- Ti2Hf2Te3S3Se2 [#1]: r2SCAN+D3(BJ) calculated band gap 0.00 eV
- Pt5Pd3Zr4Mg4 [#8]: DFT-r2SCAN mean distance from Pd to its 11 nearest neighbours 2.832 Å, mean distance from Pt to its 11 nearest neighbours 2.831 Å
- YZr2N3 [P-3m1]: r2SCAN-L density of states within about 0.2 eV of the Fermi level 0.276 states/eV per atom
- VZnGa2 [I-4m2], (100) surface, 5.4 Å film: DFT-HSE06 density of states within about 0.2 eV of the Fermi level 0.401 states/eV per atom, spin polarisation near the Fermi level -7.97 %, largest spin moment on one atom 2.465 μB
- ScGeBiTe4 [R3m], sheet, 1 layer: SCAN (remark: doubtful) electron affinity 5.05 eV
- α-MoO3 [#62]: HSEsol calculated widest gap near the Fermi level 3.239 eV, calculated gap between filled and empty levels 3.239 eV; vs measured: band gap 3.0 eV (orthorhombic layered)
- Ga2TeSe [#186], 2D sheet, 1-layer: DFT (LDA) (remark: doubtful) electron affinity 4.56 eV
- Ga2Pt7Ba3(100) [#12], 13.8-Å-thick slab: DFT-r2SCAN mean distance to the nearest neighbour 2.724 Å, distance between the film's outermost nuclei 12.63 Å, shortest distance between two atoms 2.496 Å
- blue gold (In2Au), point defect Ge_Au, on 1 of 8 sublattice sites: DFT-PBEsol density of states within about 0.4 eV of the Fermi level 0.339 states/eV per atom
- Y6Ga2SeS11 [Cm]: DFT-PBEsol (remark: doubtful) electron effective mass 0.57 electron masses
- AlIn2Zr(100) [#139], 4.1-Å-thick slab: HISS calculated band gap 0.00 eV
- CuPd3, slab cut parallel to the (0001) plane, approx. thickness 9 Å, Zn instead of the outermost Cu: DFT-r2SCAN work function 4.97 eV
- SnZrScC [#187], point defect N_C, on 1 of 8 sublattice sites: DFT (LDA) density of states within about 0.4 eV of the Fermi level 0.345 states/eV per atom
- In4Pt16CeLa3 [#215]: MACE-MPA-0 (machine-learned potential) transverse speed of sound in a polycrystal 1.841 km/s, elastic Debye temperature 229.9 K
- LaCoPO [P4/nmm], (100) surface, 7.8 Å film: DFT (LDA) (remark: doubtful: it includes the strain energy of another functional's geometry) surface energy 1.22 J/m²
- V3Ti(001) [#63], 4.2-Å-thick slab: DFT-r2SCAN work function 3.76 eV